We ran PBEsol on the (0 0 1) facet of Ta-Au compound Ta$_{3}$Au$_{2}$ (No. 139) (t$_{film}$ = 7.6 Å) and found that its surface energy is 1.94 J/m².

When the (11$\bar{2}$0) facet of Ba-Sr compound Ba$_{5}$Sr$_{2}$ (No. 166) (t$_{film}$ = 10.2 Å) is calculated with HSE06 (remark: doubtful: it includes the strain energy of another functional's geometry), the surface energy is 0.31 J/m².

When B1 HfC is calculated with PBEsol, the density of states within about 0.4 eV of the Fermi level is 0.147 states/eV per atom.

We ran r2SCAN on the bismuth tungsten oxide Bi$_{2}$WO$_{6}$ (No. 136) and found that its lattice constant a is 5.035 Å and its lattice constant c is 10.35 Å.

We ran r2SCAN on the copper aluminum oxide CuAlO$_{2}$ (No. 63) and found that its volume is 9.9 Å³ per atom. As measured, CuAlO2 (R-3m) has a volume of 10.04 Å³/atom (diffraction).

We ran r2SCAN on a neutral O monovacancy (VO) (site 2 of 5) in ZnFePO$_{5}$ (No. 2) (32 atoms/cell) and found that its net spin moment of the cell is 0.000 μB and its largest spin moment on one atom is 3.929 μB.

We ran r2SCAN on In$_{5}$PAs$_{4}$ (No. 139) and found that its volume is 22.5 Å³ per atom.

When the (110) surface of NiAu2 (I4/mmm) (8.0 Å film) is calculated with MACE-MPA-0 (machine-learned potential), the surface energy is 1.14 J/m².

When the Ag-Al compound Ag$_{4}$Al$_{3}$ (No. 160) is calculated with HSE06 (remark: doubtful: it includes the strain energy of another functional's geometry), the formation energy is -0.04 eV per atom.

When the potassium iron ruthenium sulfide K$_{2}$FeRuS$_{6}$ (No. 160) is calculated with PET-OMat-S (machine-learned potential), the formation energy is -0.50 eV per atom.

When φ-AgIn2 (I4/mcm) is calculated with TM, the density of states within about 0.4 eV of the Fermi level is 0.384 states/eV per atom.

We ran HSE06 on a S atom occupying an O lattice site (S$_\text{O}$) (site 1 of 5) in monoclinic InVO$_{4}$ (No. 12) (substituted fraction x = 1/32) and found that its computed widest gap near the Fermi level is 4.454 eV and its computed gap between filled and empty levels is 4.454 eV.

We ran r2SCAN on the palladium nickel germanide PdNiGe (No. 11) and found that its density of states within about 0.4 eV of the Fermi level is 0.219 states/eV per atom.

We ran r2SCAN+rVV10 on the (0 1 0) facet of barium platinum sulfide Ba$_{6}$PtS$_{5}$ (No. 12) (t$_{film}$ = 20.1 Å) and found that its electron affinity is 2.02 eV.

We ran r2SCAN on a neutral B interstitial in HfCoAl2 (P4/mmm) (32-atom cell) and found that its largest shift of a host atom is 0.118 Å.

When a neutral V interstitial in Zr3Ti3V4Si6 (Amm2) (32-atom cell) is calculated with rev-vdW-DF2, the density of states within about 0.4 eV of the Fermi level is 0.644 states/eV per atom.